First-principles data

Calculations on TiSn3S4Se4 in C2/m (-1.2% uniaxial strain along [001]) with DFT (r2SCAN) yield a cell volume per atom of 24.5 Å³ per atom.
Calculations on Ga1 P3 Sb2 in No. 187 with DFT (PBEsol) yield a cell volume per atom of 24.5 Å³ per atom.
Calculations on Ag1 Br1 In1 P1 in No. 24 with DFT (PBEsol) yield a cell volume per atom of 27.6 Å³ per atom.
Calculations on ordered Ga0.5Al0.5P in No. 156 (+2.4% biaxial strain in the (11-20) plane) with DFT (PBE) yield a cell volume per atom of 21.6 Å³ per atom.
Calculations on O2 Ti1 in No. 152 with SevenNet-l3i5+D3(BJ) (machine-learned potential) yield a cell volume per atom of 17.0 Å³ per atom. In experiments on O2 Ti1 (P42/mnm), the volume is 10.39 Å³/atom (300 K, diffraction).
Calculations on O6 Sc1 Y3 in No. 156 with DFT (PBEsol) yield a cell volume per atom of 12.7 Å³ per atom.
With DFT (PBEsol), we obtain for FeCuSi2 in Pmn21 a cell volume per atom of 12.3 Å³ per atom.
Calculations on Cr1 N2 W1 in No. 166 with PET-OMat-S (machine-learned potential) (remark: not the ground state) yield a cell volume per atom of 9.5 Å³ per atom.
Calculations on N4 Sn3 in No. 220 with DFT (PBEsol) yield a cell volume per atom of 14.6 Å³ per atom.
With DFT (r2SCAN), we obtain for ordered Sn0.25Si0.75 in No. 156 a cell volume per atom of 23.5 Å³ per atom.
Calculations on Ga1 Li2 Mn3 O8 in No. 166 (at 4 GPa) with DFT (r2SCAN) yield a cell volume per atom of 9.4 Å³ per atom.
Calculations on O5 Ta2 in No. 139 (at 5 GPa) with DFT (PBEsol) yield a cell volume per atom of 18.3 Å³ per atom. As measured, O5 Ta2 (Pmmm) at ambient pressure has a volume of 12.73 Å³/atom (diffraction).
Calculations on AlInO3 in R3c (-4.5% uniaxial strain along [11-20]) with DFT-LDA yield a cell volume per atom of 9.8 Å³ per atom.
With MACE-MPA-0 (machine-learned potential), we obtain for C1 Ce1 Mo2 Si2 in No. 123 a cell volume per atom of 16.2 Å³ per atom.
Calculations on Hg2 Pd1 Zn1 in No. 25 (-3% biaxial strain in the (001) plane) with optB88-vdW yield a cell volume per atom of 19.1 Å³ per atom.
With DFT (PBE), we obtain for ordered CdSe0.5Te0.5 in No. 187 a cell volume per atom of 26.6 Å³ per atom.
With DFT-LDA, we obtain for CuAu-ordered GaAlN2 in P-4m2 a cell volume per atom of 10.7 Å³ per atom.
Calculations on La1 O4 Pb1 Sc1 in No. 107 with DFT (PBEsol) yield a cell volume per atom of 14.5 Å³ per atom.
Calculations on Co5 Y1 in No. 191 with DFT (PBEsol) yield a cell volume per atom of 13.1 Å³ per atom. In the lab, Co5 Y1 (P6/mmm) shows a volume of 14.02 Å³/atom (diffraction).
Calculations on Ga1 Ni3 Pb1 Zn3 in No. 38 with PET-OMat-S (machine-learned potential) yield a cell volume per atom of 14.6 Å³ per atom.
With DFT (PBEsol), we obtain for Fe6Co5Mn in Pmmm a cell volume per atom of 11.0 Å³ per atom.
Calculations on Ni6GeSi in P4/mmm with DFT (PBE) yield a cell volume per atom of 11.1 Å³ per atom.
With DFT (PBEsol), we obtain for C36 NbCo2 (at 5 GPa) a cell volume per atom of 12.0 Å³ per atom. Experimentally, NbCo2 (Fd-3m) at ambient pressure has a volume of 12.95 Å³/atom (diffraction).
With PBE+D3(BJ), we obtain for Mo2 Se8 Ta1 W1 in No. 25 a cell volume per atom of 20.1 Å³ per atom.